1. K3Ta2AsS11 (Cc): RPBE (remark: it relaxed far from the starting structure) volume 31.7 Å³ per atom [experiment: volume 24.22 Å³/atom (100 K, diffraction)]
2. shcherbinaite (vanadium pentoxide): r2SCAN volume 12.7 Å³ per atom [experiment: volume 12.91 Å³/atom (diffraction)]
3. C14 TiCr2: PBEsol, at 300 K with vibrations, on the crystal relaxed again in that volume 13.1 Å³ per atom [experiment: volume 14.05 Å³/atom (diffraction)]
4. defect chalcopyrite zinc indium telluride: PBEsol volume 32.7 Å³ per atom
5. hcp titanium: r2SCANh volume 17.2 Å³ per atom [experiment: volume 17.66 Å³/atom (diffraction)]
6. spinel CuV2S4: revPBE+D3 volume 16.0 Å³ per atom
7. delafossite silver indium oxide (R-3m, rhombohedral): optB88-vdW volume 15.1 Å³ per atom [experiment: volume 14.63 Å³/atom (diffraction)]
8. alpha-ferric oxide (R-3c, rhombohedral): rVV10 volume 10.1 Å³ per atom [experiment: volume 10.04 Å³/atom (diffraction)]
9. gallium fluoride (R-3c, rhombohedral): PET-OMATPES (a learned potential that was trained on r2SCAN), at its own relaxed structure and not DFT's volume 11.5 Å³ per atom [experiment: volume 11.77 Å³/atom (293 K, diffraction)]
10. GdPd3 (Pm-3m): PBE+D3 volume 17.1 Å³ per atom [experiment: volume 16.98 Å³/atom (diffraction)]
11. trigonal tellurium: RPBE (remark: it relaxed far from the starting structure) volume 71.5 Å³ per atom [experiment: volume 33.99 Å³/atom (diffraction)]
12. gallium arsenide: MACE-MPA-0 (a learned potential that was trained on PBE), at its own relaxed structure and not DFT's volume 23.6 Å³ per atom [experiment: volume 22.59 Å³/atom (diffraction)]
13. monoclinic tungsten trioxide (P21/c, monoclinic): vdW-DF2 (remark: it relaxed far from the starting structure) volume 14.3 Å³ per atom [experiment: volume 13.24 Å³/atom (diffraction)]
14. lanthanum calcium oxyborate (Cm, monoclinic): RPBE volume 13.7 Å³ per atom [experiment: volume 13.01 Å³/atom (diffraction)]
15. WOF4 (P-1): r2SCAN+D4 volume 14.1 Å³ per atom [experiment: WOF4 (C2/m): volume 14.86 Å³/atom (diffraction)]
16. A15 Ti3Ir: r2SCANh volume 15.6 Å³ per atom [experiment: volume 15.64 Å³/atom (diffraction)]